DFT results

| Formula | Symmetry | System | Theory | Remark | Result | lab value |
|---|---|---|---|---|---|---|
| Cs₂H₄Pt | P4₂/mnm | - | r2SCAN | - | calculated largest E_g near the Fermi energy 3.581 eV; calculated highest occupied to lowest unoccupied eigenvalue gap 3.581 eV | - |
| FeO₈RbS₂ | P3̄ | neutral vacancy on the O sublattice (VO) (4-fold site), calculated in a cell of 36 atoms | HSE06 | not the ground state | calculated largest E_g near the Fermi energy 2.828 eV; calculated highest occupied to lowest unoccupied eigenvalue gap 2.828 eV; net spin magnetisation per cell 15 Bohr magnetons; max. atomic spin moment m_s 4.222 Bohr magnetons | - |
| CuF₅Zn | C2/c | neutral vacancy on the F sublattice (VF) (site 1 of 3), calculated in a cell of 28 atoms | HSE06 | not the ground state | calculated largest E_g near the Fermi energy 2.171 eV; calculated highest occupied to lowest unoccupied eigenvalue gap 0.000 eV; net spin magnetisation per cell 5 Bohr magnetons; max. atomic spin moment m_s 1.310 Bohr magnetons | - |
| FIrS | - | substitutional Ni on the Ir site (NiIr) in a sheet, 1 of 12 replaced | HSE06 | - | calculated largest E_g near the Fermi energy 1.834 eV; net spin magnetisation per cell 1 Bohr magnetons; max. atomic spin moment m_s 1.444 Bohr magnetons | - |
| Ga₁₁NaS₁₈ | P1 | - | HSE06 | - | calculated largest E_g near the Fermi energy 2.798 eV; calculated highest occupied to lowest unoccupied eigenvalue gap 2.798 eV | - |
| Al8P7As | Amm2 | - | LDA | - | calculated largest E_g near the Fermi energy 1.395 eV; calculated highest occupied to lowest unoccupied eigenvalue gap 1.395 eV | - |
| AlGa₃P₄ | I2₁2₁2₁ | substitutional Pb on the Al site (PbAl), 1 of 4 replaced | optB88-vdW | - | calculated largest E_g near the Fermi energy 0.788 eV; calculated highest occupied to lowest unoccupied eigenvalue gap 0.000 eV | - |
| Hf₃O₈Zr | I4̄2m | substitutional Sc on the Hf site (ScHf) (site 2 of 2), 1 of 12 replaced | HSE06 | - | calculated largest E_g near the Fermi energy 6.060 eV; calculated highest occupied to lowest unoccupied eigenvalue gap 0.000 eV | - |
| Ga2Al4As5Sb | Cm | Ge substituting for As (site 2 of 5), 1 in 15 | HSE06 | doubtful: the k-mesh, or the interpolation on it, may be too coarse | calculated largest E_g near the Fermi energy 1.358 eV | - |
| As₂GaIn₂Sb | I4̄m2 | substitutional Hf on the In site (HfIn), 1 of 10 replaced | r2SCAN | - | calculated largest E_g near the Fermi energy 0.402 eV; calculated highest occupied to lowest unoccupied eigenvalue gap 0.000 eV | - |
| LaP₂S₇Tl₂ | C2/m | - | LDA | - | calculated largest E_g near the Fermi energy 1.953 eV; calculated highest occupied to lowest unoccupied eigenvalue gap 1.953 eV | - |
| Pb3SnS4 | Pmn21 | - | r2SCAN | - | calculated largest E_g near the Fermi energy 0.663 eV; calculated highest occupied to lowest unoccupied eigenvalue gap 0.663 eV | - |
| Ta2O5 | Cmmm | - | r2SCAN+SOC | - | calculated largest E_g near the Fermi energy 2.657 eV; calculated highest occupied to lowest unoccupied eigenvalue gap 2.657 eV | Ta2O5 (Amm2): band gap = 4.0 eV (powder, diffuse reflectance) |
| Ba2ZnO3 | C2/c | - | RS-DDH+SOC | - | calculated largest E_g near the Fermi energy 5.151 eV; calculated highest occupied to lowest unoccupied eigenvalue gap 5.151 eV | - |
| β-Lu₂O₇Si₂ | - | substitutional Sc on the Lu site (ScLu), 16.7% Sc substitution | HSE06 | - | calculated largest E_g near the Fermi energy 6.577 eV; calculated highest occupied to lowest unoccupied eigenvalue gap 6.577 eV | undoped Lu2O7Si2 (C2/m): optical gap = 7.15 eV (10 K, exciton peak in synchrotron VUV luminescence excitation) |
| zinc-blende InSb | F4̄3m | substitutional Ta on the In site (TaIn), 1 of 16 replaced | HSE06 | doubtful: a hybrid seldom loses a moment, so this one has probably kept a false state from its start | calculated largest E_g near the Fermi energy 0.457 eV; net spin magnetisation per cell 0.000 Bohr magnetons; max. atomic spin moment m_s 0.000 Bohr magnetons | undoped InSb (zincblende, F-43m): band gap = 0.17 eV (300 K) |
| AgCa₂IO₆ | R3 | neutral interstitial Li (Liᵢ), calculated in a cell of 30 atoms | r2SCAN | doubtful | calculated largest E_g near the Fermi energy 0.958 eV | - |
| rhombohedral β-CCuNS | - | substitutional Pt on the Cu site (PtCu), 1 of 8 replaced | HSE06 | doubtful: the run may have ended in a false, metastable or unconverged electronic or spin state | calculated largest E_g near the Fermi energy 2.687 eV | undoped CCuNS (beta, hexagonal (rhombohedral), R3m): band gap = 3.6 eV (powder, UV-visible absorption) |
| BiO₂ | Pnna | substitutional Ge on the Bi site (GeBi) (site 1 of 2), 1 of 16 replaced | HSE06 | - | calculated largest E_g near the Fermi energy 1.804 eV; calculated highest occupied to lowest unoccupied eigenvalue gap 0.000 eV | undoped BiO2 (C2/c): optical gap = 2.0 eV (at an unstated temperature) |
| BaCs₂S₄Th | P2/m | neutral vacancy on the Cs sublattice (VCs) (site 1 of 2), calculated in a cell of 32 atoms | r2SCAN | - | calculated largest E_g near the Fermi energy 2.801 eV; calculated highest occupied to lowest unoccupied eigenvalue gap 0.000 eV | - |
| H₄CdCN₂OCl₂ | P1̄ | substitutional S on the O site (SO), 1 of 4 replaced | revM06 | - | calculated largest E_g near the Fermi energy 6.004 eV; calculated highest occupied to lowest unoccupied eigenvalue gap 6.004 eV | - |
| epsilon-GaSe | - | substitutional Na on the Ga site (NaGa) (site 1 of 2), 1 of 16 replaced | HISS | - | calculated largest E_g near the Fermi energy 0.999 eV; calculated highest occupied to lowest unoccupied eigenvalue gap 0.999 eV | undoped GaSe (layered bulk, P-6m2): band gap = 2.1 eV (photoluminescence) |
| H2CuFe2As2O10 | P-1 | neutral O vacancy (next to 1 H), 34-atom cell | r2SCAN+rVV10 | not the ground state; doubtful: the cells may be in different spin or electronic states, so their differences needn't come from the stated change | calculated largest E_g near the Fermi energy 1.308 eV; calculated highest occupied to lowest unoccupied eigenvalue gap 1.308 eV | - |
| Cu2NiSnO4 | P2/m | neutral Ni vacancy, 32-atom cell | r2SCAN+rVV10 | - | calculated largest E_g near the Fermi energy 0.882 eV; calculated highest occupied to lowest unoccupied eigenvalue gap 0.000 eV | - |